Simulation summary

Formula, Symmetry, System, experimental value, Method, Remark, Result
CdMn₂O₄ (cadmium manganese oxide), Fddd, -, -, revPBE, doubtful, orientationally averaged effective hole mass (harmonic average) 1.898 m0
cubic perovskite CaMoO₃, Pm-3m, constrained to the SrMoO₃ lattice, -, PET-OMat-S (machine-learned potential), without LO-TO splitting, highest-frequency Γ mode without LO–TO splitting 569 1/cm
Mg₂Ni₂OF₆, Fd-3m, -, -, PBE+U, -, formation enthalpy -2.7 eV atom⁻¹
HfSnS4, R-3m, -, -, SevenNet-0 (machine-learned potential), -, atomic volume 21 Å³ per atom
MoSTe, P-3m1, -, -, PBE+D3(BJ), -, atomic volume 21 Å³ per atom
IrSi, F-43m, at 12 GPa, -, r2SCAN, without LO-TO splitting, highest-frequency Γ mode without LO–TO splitting 465 1/cm
NaCl-type SnSe, -, +1.6% (001) biaxial strain, unstrained SnSe (Fm-3m): volume = 27.27 Å³/atom (diffraction), PBE, -, atomic volume 29 Å³ per atom
GaP (gallium phosphide), P6₃/mmc, -, GaP (F-43m): volume = 20.24 Å³/atom (diffraction), GFN1-xTB (tight binding), -, atomic volume 19 Å³ per atom
HfRu2IrO8, P2/m, -, -, PBEsol, -, formation enthalpy -1.6 eV atom⁻¹
LuScTa₂O₈ (lutetium scandium tantalum oxide), P2, -, -, PBE, -, shortest O–X distance (X in the first shell) 1.904 Å; maximum first-shell bond length around oxygen 2.274 Å
GaAl₂Sb₃ (gallium aluminum antimonide), P3m1, -, -, r2SCAN, without LO-TO splitting, highest-frequency Γ mode without LO–TO splitting 327 1/cm
AlB2-type HfB2, P6/mmm, "+2.4% biaxial strain in the (0001) plane, other dimensions held", -, PBEsol, without LO-TO splitting, highest-frequency Γ mode without LO–TO splitting 732 1/cm
Hg₇S₅Se₂, R3m, -, -, PET-OMat-S+D3(BJ) (machine-learned potential), -, atomic volume 27 Å³ per atom
ordered Sn₀.₅Si₀.₅C, P-4m2, +0.8% (001) biaxial strain, -, PBE, -, ε(0) 13
ThB₆ (thorium boride), Pm-3m, +1.6% (001) biaxial strain, "unstrained ThB6 (CaB6 type, Pm-3m): density = 7.1 g/cm³ (X-ray density)", r2SCAN, -, calculated density 6.904 g/cm³; average nearest-neighbour interatomic distance 1.842 Å; shortest B–X distance (X in the first shell) 1.624 Å; maximum first-shell bond length around boron 1.784 Å; strain component in the direction normal to (001) -0.232 %
Pb₄C₃Ge, Amm2, -, -, r2SCAN, -, formation enthalpy 1.2 eV atom⁻¹